We ran HSE on Co2V2O7 [C2/c] and found that its theoretical band gap is 2.91 eV.

When Y2C3 (I-43d) at ambient pressure is measured, the band gap is 0 eV (a metal, no gap). When Y2C3 [I-43d] (at 4 GPa) is calculated with r²SCAN, the theoretical band gap is 0.00 eV.

When Ta2SnO6 [C2/c] (+2% uniaxial strain along [010]) is calculated with r²SCAN, the theoretical band gap is 2.45 eV.

We ran HSE on Ti3CrTe6 [R-3] (remark: doubtful) and found that its theoretical band gap is 0.00 eV.

When Hf2Mn4Al3 [P-3m1] (spins ferromagnetic) is calculated with PBEsol+SOC, the theoretical band gap is 0.00 eV.

We ran HISS on V2Au [C2/m] (-0.5% equibiaxial strain in (100)) and found that its theoretical band gap is 0.00 eV.

When Bi2Sb4SeTe8 [Cm] (+1.2% equibiaxial strain in (001)) is calculated with rev-vdW-DF2 (remark: doubtful: the gap is so narrow that the bands may be crossed or inverted), the theoretical band gap is 0.12 eV.

When VCu [P4/mmm] is calculated with M06-SX, the theoretical band gap is 0.00 eV.

We ran r2SCAN+D3(BJ) on Zr2PtS6 [P-3m1] and found that its theoretical band gap is 0.81 eV.

When C32H16O6 [P21/c] (pressure: 1 GPa) is calculated with rVV10, the theoretical band gap is 0.63 eV.

When LiHg2InSe2S2 [P-4] (biaxially strained by +2% in the (001) plane, cell otherwise fixed) is calculated with HSE, the theoretical band gap is 1.46 eV.

We ran HSE on ordered Mg0.25Hg0.75Te [P-4m2] and found that its theoretical band gap is 0.65 eV.

We ran HSE03 on Ir4CuAl3 [Pmmm] and found that its theoretical band gap is 0.00 eV.

When Ni3In2Se2 shandite is calculated with TASK, the theoretical band gap is 0.00 eV.

We ran optPBE-vdW on W2Ru3Ni [Cm] and found that its theoretical band gap is 0.00 eV.

We ran BLYP+D3 on LuAgS2 [I41md] (remark: doubtful) and found that its theoretical band gap is 0.91 eV.